Computed values

- BaCuBSe3 (C2/m): DFT (LDA) computed smallest direct gap 0.820 eV
- CaGa2Te4 (P-42m): BLYP computed smallest direct gap 0.615 eV
- CuHg2BSe2S2 (Pmn21): PBEsol+D3(BJ) computed smallest direct gap 0.215 eV
- Li3AgSi2O6 (P21), on the lattice of Li3AgGe2O6: CAM-B3LYP computed smallest direct gap 7.144 eV
- Zr3S2SeTe3 (R3): HISS (remark: doubtful) computed smallest direct gap 1.165 eV
- chalcopyrite CdSnAs2 (I-42d), -0.5% biaxial strain in the (100) plane: HISS computed smallest direct gap 0.653 eV, energy relative to the unstrained cell 0.374 meV/atom, mean in-plane stress, positive in tension -0.418 GPa; vs experimental value: unstrained CdSnAs2 (chalcopyrite, I-42d): band gap 0.26 eV (0 K)
- Bi3SbO4F4 (Cm): RS-DDH computed smallest direct gap 4.727 eV
- SrCu2O2 (I41/amd), +2% uniaxial strain along [001]: DFT-PBEsol computed smallest direct gap 1.711 eV; vs experimental value: unstrained SrCu2O2 (tetragonal, I41/amd): optical gap 3.3 eV (direct, approximate)
- CsNaCdSe2 (I-4m2), on the lattice of CsNaCdS2: DFT (r2SCAN) computed smallest direct gap 1.960 eV
- tellurium (Te) (R-3): hybrid DFT (HSE06) computed smallest direct gap 1.551 eV; vs experimental value: Te (hexagonal, P3121): band gap 0.33 eV
- MgAl2Se4 (I-42m): hybrid DFT (HSE06) computed smallest direct gap 3.167 eV
- RbK2H2F (I4/mmm): hybrid DFT (HSE06) computed smallest direct gap 4.947 eV
- PbSiS4 (I-4): DFT (r2SCAN) computed smallest direct gap 1.368 eV
- BeHgCdS3 (Imm2): hybrid DFT (HSE06) computed smallest direct gap 1.936 eV, hole mass (harmonic mean over directions) 0.393 m_e
- B7NP6 (R3): rVV10 computed smallest direct gap 2.652 eV
- CsNa2YCl6 (R3): HISS computed smallest direct gap 7.307 eV
- CsZnP (P63/mmc): r²SCANh computed smallest direct gap 1.585 eV
- zinc-blende indium nitride: LAK computed smallest direct gap 0.187 eV; vs experimental value: band gap 0.61 eV (zincblende, direct)
- Hf2SnS4Se2 (P3m1): HISS computed smallest direct gap 2.384 eV
- CaSb2S4 (R-3m): HSE06+D3(BJ) computed smallest direct gap 1.334 eV, hole mass (harmonic mean over directions) 0.596 m_e
- zinc-blende aluminum phosphide (F-43m): HISS computed smallest direct gap 4.728 eV; vs experimental value: smallest direct gap 3.62 eV
- MgPbAsP (I212121): hybrid DFT (HSE06) computed smallest direct gap 0.759 eV
- MgWS4 (C2/c): r²SCAN+rVV10 computed smallest direct gap 0.881 eV
- CsAuO2 (C2/m): hybrid DFT (HSE06) computed smallest direct gap 2.979 eV, median energy of the optical transitions 8.316 eV
- zinc-blende ZnS, +4.5% shear strain between [110] and [001]: hybrid DFT (HSE06) computed smallest direct gap 3.147 eV, energy relative to the unstrained cell 6.070 meV/atom, shear stress 2.164 GPa; vs experimental value: unstrained ZnS (zincblende, F-43m): band gap 3.8 eV (direct)
- Mg6CdZnSe8 (P4/mmm): hybrid DFT (HSE06) computed smallest direct gap 0.802 eV
- ilmenite-type sodium niobate (R-3), +2% biaxial strain in the (0001) plane: hybrid DFT (HSE06) computed smallest direct gap 5.511 eV; vs experimental value: unstrained NaNbO3 (Pbcm): smallest direct gap 4.45 eV (295 K, spectroscopic ellipsometry)
- AsSCl (P21/m): rVV10 computed smallest direct gap 1.270 eV
- Sc2InYN4 (P4mm): DFT (r2SCAN) computed smallest direct gap 0.803 eV
- As4S3O (P1), -1.5% biaxial strain in the (001) plane: DFT-PBEsol computed smallest direct gap 0.616 eV
- AgRb2VO4 (I-42m), at 2.5 GPa: DD-RSH-CAM computed smallest direct gap 6.558 eV
- delafossite silver aluminate (R-3m), +4.5% shear strain between [0001] and [11-20]: BLYP computed smallest direct gap 3.043 eV